Simulation summary

compound  space group  system  method  remark  result  lab value
SrAu₂  P6/mmm, no. 191  (112̄0) slab, 4.8 Å film  DFT (PBE)  -  mean distance to the nearest neighbour 3.012 Å; distance between the film's outermost nuclei 2.820 Å; shortest distance between two atoms 2.923 Å  -
ordered InTe₀.₅Se₀.₅  R3m, no. 160  two-dimensional structure, 1 layer  PBE+D3(BJ)  doubtful  electron affinity 4.14 eV  -
PtPdSi₂  Pmn2₁, no. 31  (100) slab, 5.3 Å film  r2SCAN meta-GGA  doubtful: it includes the strain energy of another functional's geometry  surface energy 1.47 J/m²  -
Ir4PdPtNi2Si8  Cm  -  LAK  -  density of states within about 0.4 eV of the Fermi level 0.234 states/eV per atom  -
BaCrO₂  P4/mmm, no. 123  In-for-Cr substitution, 1 in 8  DFT (PBE)  doubtful  substitution energy 1.18 eV  -
ordered Mg₀.₅Zn₀.₅Se  P4̄m2, no. 115  Ga-for-Mg substitution, 1 in 8  DFT (PBE)  -  lattice constant a 4.144 Å; lattice constant c 5.909 Å; mean distance from the doped site to its 4 nearest neighbours 2.619 Å; change in volume per atom 0.717 %  -
Ga8PN5As2  Imm2  -  DFT (PBEsol)  -  formation energy -0.21 eV per atom  -
BaSrTi₂O₆  I4mm, no. 107  N-for-O substitution (site 2 of 2), 16.7% N  HSE06 hybrid DFT  doubtful  calculated widest gap near the Fermi level 0.333 eV  BaSrTi2O6 (alloy, Pm-3m): band gap = 3.46 eV (film, optical absorption edge)
monoclinic KO₃Cl  P2₁/m, no. 11  (010) slab, 11.2 Å film  HSE06@PBE  -  calculated smallest direct gap 6.980 eV  bulk KO3Cl (P21/m): band gap = 8.0 eV (reflection and photoemission yield spectra)
ferroelectric LiNbO3  R3c  -  r2SCAN meta-GGA  doubtful: the result may have an error that comes from the set-up or the analysis  electron effective mass 1.09 electron masses  -
Cd₂Hg₃ZnTe₆  Cm, no. 8  -  MACE-MPA-0 (machine-learned potential)  -  shear modulus (Hill average) 13.66 GPa; Young's modulus (Hill average) 36.25 GPa; Poisson's ratio (Hill average) 0.327; longitudinal speed of sound in a polycrystal 2.871 km/s; transverse speed of sound in a polycrystal 1.456 km/s; elastic Debye temperature 147.7 K  -
rock salt KBr  -  -  r2SCAN meta-GGA  -  mean electronic relative permittivity 2.446; long-wavelength refractive index (mean over directions) 1.564; birefringence (extraordinary less ordinary index) 0.000  electronic permittivity = 2.36 (NaCl structure, 290 K), refractive index = 1.54 (at 1550 nm)
BiSbTe3  Immm  (100) surface, 4.6 Å film  DFT (PBE)  -  surface energy 0.13 J/m²  -
Sr₂MnSnO₆  P3̄m1, no. 164  -  SevenNet-l3i5 (machine-learned potential)  -  bulk modulus 69 GPa  -
MoRu  P6̄m2, no. 187  (112̄0) slab, 5.5 Å film  DFT (PBEsol)  -  mean distance to the nearest neighbour 2.567 Å; distance between the film's outermost nuclei 3.774 Å; shortest distance between two atoms 2.558 Å  -
rhombohedral YOF  -  (0001) slab, 12.5 Å film  DFT-LDA  -  ionization energy 6.71 eV  -
SrCa₃Hg₂Sn₂  P4̄m2, no. 115  neutral Ca-on-Hg antisite, 32-atom cell, from the pure elements  DFT (PBE)  -  formation energy 0.89 eV  -
ordered Sn₀.₅Si₀.₅O₂  P4̄2₁m, no. 113  (100) slab, 9.1 Å film  SevenNet-0 (machine-learned potential)  -  surface energy 0.71 J/m²  -
Al₂S₃  Cc, no. 9  Cl-for-S substitution (site 3 of 3), 1 in 18  DFT (PBE)  -  lattice constant a 11.46 Å; lattice constant b 6.661 Å; lattice constant c 7.041 Å; mean distance from the doped site to its 2 nearest neighbours 2.444 Å; change in volume per atom 1.711 %  -
ordered Hf₀.₅Zr₀.₅O₂  Pc, no. 7  (010) slab, 10.0 Å film  HSE06@PBE  -  electron affinity 2.90 eV  -
chalcopyrite CuAlSe₂  -  (110) slab, 4.0 Å film  DFT (PBE)  -  mean distance to the nearest neighbour 2.356 Å; distance between the film's outermost nuclei 2.918 Å; shortest distance between two atoms 2.338 Å  -
trigonal Cs3Sb2Br9  P-3m1  Mg substituting for Sb, 25% Mg  PBE+D3(BJ)  doubtful  net spin moment of the cell 0.264 μB; largest spin moment on one atom 0.023 μB  -
HfZr₂CN₂  P3̄m1, no. 164  P-for-C substitution, 1 in 4  DFT (PBEsol)  -  density of states within about 0.4 eV of the Fermi level 0.306 states/eV per atom  -
PtSSe  -  two-dimensional structure  DFT (PBEsol)  doubtful  ionization energy 5.63 eV  -